DFT results

Nb$_{6}$Cr$_{2}$Sn [Imm2], (001) plane strained biaxially by +3%, remaining dimensions unchanged by r2SCAN meta-GGA -> average nearest-neighbor distance 2.729 angstrom, smallest first-neighbour distance of niobium 2.623 angstrom, maximum distance from Nb to its first-shell neighbors 3.453 angstrom
Ag$_{2}$Sb$_{2}$MnSe$_{6}$ [C2], 67% unlike-species pairs, C2 ordering by DFT (PBEsol) -> cell volume per atom 23 Å3/atom
Pd6Pt [C2/m] by r2SCAN meta-GGA -> mean distance d$_{avg}$ of the 12 nearest atoms from the Pd site 2.766 angstrom
CrTlF$_{6}$ [R$\bar{3}$] by DFT (PBEsol) -> magnetic moment per atom 0.1 Bohr magnetons per atom
Co$_{2}$O$_{3}$ [Ia$\bar{3}$] by OFR2 -> cell volume per atom 9 Å3/atom
Cr3As2O8 [P-1] by r2SCAN meta-GGA (remark: not the ground state) -> computed bandgap 1.2 eV
NaPb$_{4}$Ta$_{3}$O$_{12}$ [Im$\bar{3}$m], at the lattice parameters of NaBa$_{4}$Ta$_{3}$O$_{12}$ by DFT (PBEsol) -> computed minimum vertical band gap 2.194 eV
TaZnTl$_{2}$ [P4/mmm] by DFT (PBEsol) -> formation energy from the elements 0.5 eV per atom
LaNi$_{2}$Ge [Cmcm], (001) plane strained biaxially by -1.6% by CHGNet 0.3.0 (machine-learned potential) -> cell volume per atom 18 Å3/atom
C$_{9}$H$_{7}$N$_{3}$OSe [P$\bar{1}$] by LC-ωPBE -> computed bandgap 8.6 eV
MnAu$_{6}$Ag$_{2}$ [C2/m], (100) plane strained biaxially by +2.4% by MGGAC -> magnetic moment per atom 0.5 Bohr magnetons per atom
Ag$_{3}$PS$_{4}$ [I$\bar{4}$2m], (001) plane strained biaxially by -3% by PET-MAD-S 1.6 (machine-learned potential) -> cell volume per atom 21 Å3/atom [observed: unstrained Ag3PS4 (Pmn21): volume 21.32 Å³/atom (diffraction)]
Ta$_{5}$WCo$_{4}$ [P4/mmm], at the lattice parameters of Ta$_{5}$WMo$_{4}$ by DFT (PBEsol) -> elastic tensor component C$_{13}$ 97.49 GPa, elastic tensor component C$_{33}$ 201.6 GPa, elastic tensor component C$_{44}$ 38.23 GPa, maximum atom-resolved spin moment 1.546 μB, ν$_{H}$ 0.349, longitudinal wave speed c$_{L}$ in a polycrystal 3.867 km/s
C22H18B2 [P21/c], at 2 GPa by r2SCAN0 -> computed minimum vertical band gap 3.639 eV
Ru$_{2}$NiAl$_{3}$ [P4/mmm], -0.8% [001] uniaxial strain by MS-B86bl -> N(E) within ~0.2 eV of E$_{F}$ 0.553 states/eV per atom, E(ε) − E(0) 0.766 meV atom⁻¹, applied uniaxial stress (σ > 0 for tension) -2.017 GPa
Nb$_{2}$MoRu [P4/mmm] by r2SCAN meta-GGA (remark: doubtful) -> average Fermi velocity 4.162 10⁵ m/s
potassium hexafluorouranate(IV) [P-62m] by PBEsol+SOC -> magnetic moment per atom 0.2 Bohr magnetons per atom
GeCl$_{3}$ [R$\bar{3}$], 4 GPa by rev-vdW-DF2 -> cell volume per atom 24 Å3/atom
CO [F$\bar{4}$3m] by rev-vdW-DF2 -> formation energy from the elements 2.1 eV per atom
Ti6Si2BC [C2/m], +2% biaxial strain in the (001) plane by DFT (PBEsol) -> N(E) within ~0.2 eV of E$_{F}$ 0.686 states/eV per atom, E(ε) − E(0) 10.10 meV atom⁻¹, average in-plane stress (tensile positive) 5.746 GPa
TiMoAs$_{2}$ [Pmc2$_{1}$], +2% [001] uniaxial strain by PET-OMat-S (machine-learned potential) -> E(ε) − E(0) 3.220 meV atom⁻¹, applied uniaxial stress (σ > 0 for tension) 2.994 GPa
PbZnTe$_{2}$ [R3m], (0001) plane strained biaxially by +2% by rSCAN -> CBM effective mass 0.19 mₑ
Y2AuCu [Fm-3m] by DFT (PBEsol) -> bulk modulus B$_{0}$ 89 GPa
KLa$_{2}$MnO$_{5}$ [Immm], 120° spiral spin structure by HSE06 hybrid DFT -> maximum atom-resolved spin moment 3.302 μB, energy relative to the solution from a ferromagnetic initial guess -31.41 meV per Mn atom